La2AuSi (space group Pmmm) by DFT-r2SCAN -> mean atomic volume 26 Å3/atom
AgAlSe2 (space group P3m1), -0.75% uniaxial strain along [1-100] by DFT-r2SCAN -> mean atomic volume 21 Å3/atom; vs experiment: unstrained AgAlSe2 (I-42d): volume 23.83 Å³/atom (diffraction)
Mo3TaW2 (space group P2/m) by DFT (LDA) -> mean atomic volume 15 Å3/atom
matlockite-type BaFBr (space group P4/nmm) by DFT-PBEsol -> mean atomic volume 24 Å3/atom; vs experiment: volume 25.20 Å³/atom (diffraction)
Si3C (space group P3m1) by PET-MAD-S 1.6 (machine-learned potential) -> mean atomic volume 15 Å3/atom
ordered Mg0.5Zn0.25Cd0.25Te (space group Pm), (001) in-plane biaxial strain of -1.2% by OFR2 -> mean atomic volume 32 Å3/atom
ordered Mg0.75Hg0.25Te (space group P-43m) by DFT-r2SCAN -> mean atomic volume 34 Å3/atom
SnCdRhRu (space group F-43m) by SOGGA11 -> mean atomic volume 17 Å3/atom
AlGa2Hf (space group I4/mmm) by DFT-HSE06 -> mean atomic volume 17 Å3/atom
Al2GaBP4 (space group P3m1), (0001) in-plane biaxial strain of +1.5% by DFT-PBEsol -> mean atomic volume 19 Å3/atom
Y2H2TeSe3 (space group Pm) by r2SCAN+D3(BJ) -> mean atomic volume 25 Å3/atom
CsTcF6 (space group Fm-3m) by MS1 -> mean atomic volume 29 Å3/atom
ordered Mg0.5Zn0.5Pd (space group Fm-3m) by PET-OMAD-S (machine-learned potential) -> mean atomic volume 14 Å3/atom
ordered In0.5Ga0.5Te (space group I4/mcm), -0.5% strain applied along the [100] axis by Hartree-Fock+SOC -> mean atomic volume 38 Å3/atom
Rb3TeH (space group Pm-3m) by DFT (LDA) -> mean atomic volume 32 Å3/atom
Ti3Zr3Ge2As (space group P-62m), (0001) in-plane biaxial strain of +2% by PET-MAD-S 1.6 (machine-learned potential) -> mean atomic volume 18 Å3/atom
VMoS2Se2 (space group P3m1), at 2 gigapascals by r2SCAN+D3(BJ) -> mean atomic volume 18 Å3/atom
HfAuCuAl (space group F-43m) by DFT-r2SCAN -> mean atomic volume 16 Å3/atom
LaC2 (space group Fmmm) by HISS+SOC -> mean atomic volume 17 Å3/atom; vs experiment: LaC2 (I4/mmm): volume 16.95 Å³/atom (diffraction)
TaKF6 (space group Fm-3m) by DFT-r2SCAN -> mean atomic volume 24 Å3/atom
BiGaS3 (space group P21/m) by DFT-r2SCAN -> mean atomic volume 24 Å3/atom
CsRbBr2F2 (space group I4mm), at 1 GPa by DFT-r2SCAN -> mean atomic volume 28 Å3/atom
BiInRb2I6 (space group R3), at 3 gigapascals by DFT-r2SCAN -> mean atomic volume 40 Å3/atom
WHfGeSi3 (space group P4mm) by DFT-r2SCAN -> mean atomic volume 15 Å3/atom